First-principles data

| Compound | Space group | Case | Method | Remark | Result | expt. |
|---|---|---|---|---|---|---|
| Te2Se | R3m | at 0.5 GPa | HSE06+D3 | - | theoretical band-gap energy 0.80 eV | - |
| Ga2Rh2ZrHfMg2 | P-4m2 | P-4m2 order with 33% unlike pairs | PBEsol+DMFT | - | theoretical band-gap energy 0.00 eV | - |
| Al9Cu2 | P2_1/c | - | r²SCAN | - | volume per atom 15.5 Å3/atom | - |
| Al2Se3 | C2/c | - | r²SCAN | - | volume per atom 21.3 Å3/atom | Al2Se3 (Cc): volume = 24.63 Å³/atom (diffraction) |
| Zr2LaNaO6 | C2/c | - | r²SCAN | - | m_e* 0.62 m₀ | - |
| ZnRh2Fe | P4/mmm | - | GGA-PBEsol | - | magnetocrystalline anisotropy constant K (K > 0 for an easy axis) -0.027 MJ/m³; orbital moment of the most magnetic element 0.067 Bohr magnetons; Poisson's ratio (Voigt–Reuss–Hill average) 0.321; longitudinal acoustic velocity (polycrystalline average) 5.651 km/s; transverse sound velocity v_t of the polycrystalline aggregate 2.903 km/s; Debye temperature derived from elastic moduli 410.9 K | - |
| Pd4NiSe | C2/m | on the lattice of Pd4PtSe | HSE | - | near-Fermi-level density of states (DOS, window half-width ≈ 0.2 eV) 0.685 states/eV per atom | - |
| Al2Hf2C3 | C2/m | - | MACE-MPA-0 (machine-learned potential) | - | Hill shear modulus 113.5 GPa; Young's modulus (Voigt–Reuss–Hill average) 281.1 GPa; Poisson's ratio (Voigt–Reuss–Hill average) 0.238; longitudinal acoustic velocity (polycrystalline average) 6.299 km/s; transverse sound velocity v_t of the polycrystalline aggregate 3.695 km/s; Debye temperature derived from elastic moduli 522.0 K | - |
| RuTiHf2O8 | C2/m | - | PET-OMat-S (machine-learned potential) | - | volume per atom 11.8 Å3/atom | - |
| InNi2Cu2Sc | P-4m2 | - | PET-OMat-S (machine-learned potential) | without LO-TO splitting | maximum zone-center phonon frequency (no LO-TO splitting) 315 cm⁻¹ | - |
| GaNi2Mg | Fm-3m | - | HSE | - | near-Fermi-level density of states (DOS, window half-width ≈ 0.4 eV) 0.446 states/eV per atom | - |
| Sc3CoIn | P63/mmc | - | HSE | doubtful: it includes the strain energy of another functional's geometry | ΔE_f -0.28 eV atom⁻¹ | - |
| InCuSrS3 | Cmcm | -1.5% uniaxial strain along [001] | r²SCAN | - | maximum first-shell bond length around copper 2.376 angstrom; mean transverse normal strain 0.392 % | - |
| CTe2 | R-3m | - | rVV10 | - | C44 1.57 GPa | - |
| Tl2Ga2S3Se | R3m | - | HSE06+D3(BJ) | - | volume per atom 24.2 Å3/atom | - |
| Zr5Sb | Cmmm | - | optB88-vdW | - | near-Fermi-level density of states (DOS, window half-width ≈ 0.2 eV) 1.160 states/eV per atom | - |
| Hf3ScC2Te2 | P-6m2 | - | PET-MAD-S 1.6 (machine-learned potential) | - | transverse sound velocity v_t of the polycrystalline aggregate 3.123 km/s; Debye temperature derived from elastic moduli 394.6 K | - |
| SnCdAg2Se2Te2 | C2 | - | LDA | - | volume per atom 29.4 Å3/atom | - |
| In2Hf2C | R-3m | +3% biaxial strain in the (0001) plane | LDA | - | near-Fermi-level density of states (DOS, window half-width ≈ 0.2 eV) 0.391 states/eV per atom | - |
| TiSi2O6 | C2 | - | LDA | doubtful | m_e* 5.77 m₀ | - |
| MgNa2SnSe4 | I-4 | - | PET-MAD-S 1.6 (machine-learned potential) | - | Hill shear modulus 7.20 GPa; Young's modulus (Voigt–Reuss–Hill average) 19.60 GPa; C11 48.86 GPa; C12 23.23 GPa; C13 23.86 GPa; C33 20.15 GPa | - |
| Cd3SnSe4 | I4/mmm | -3% biaxial strain in the (001) plane | SOGGA11 | - | volume per atom 22.6 Å3/atom | - |
| Au2Ag2Mg6Ba | Amm2 | - | TM | - | near-Fermi-level density of states (DOS, window half-width ≈ 0.4 eV) 0.517 states/eV per atom | - |
| Fe3Ni5 | P4/mmm | - | EAM (force field) | - | volume per atom 11.2 Å3/atom | - |